We ran LAK on hexagonal MgRh₃B (P6₃/mmc) and found that its mean density of states in a window of roughly ±0.2 eV centred on E_F is 0.751 states/eV per atom.
We ran HSE06 on orthorhombic Ag₂O₃ (Fdd2) ((100)-plane biaxial strain: -1%) and found that its a-axis length is 10.50 Å, its unit-cell edge length b is 12.61 Å, its unit-cell edge length c is 3.780 Å, its mass density is 6.998 g cm⁻³, its average nearest-neighbor distance is 1.956 Å and its smallest first-neighbour distance of silver is 1.936 Å. Experiment gives Ag2O3 (Fdd2) a = 10.49, b = 12.869, c = 3.664 Å (diffraction, on the paper's own axes). Experiment gives unstrained Ag2O3 (Fdd2) a density of 7.084 g/cm³.
When HfTaB4 (P6/mmm) is calculated with HSE06, the heat of formation is -0.91 eV/atom.
We ran r2SCAN on rhombohedral ordered Sc₀.₅In₀.₂₅Al₀.₂₅N (R3m) and found that its volume per atom is 10.9 Å^3/atom.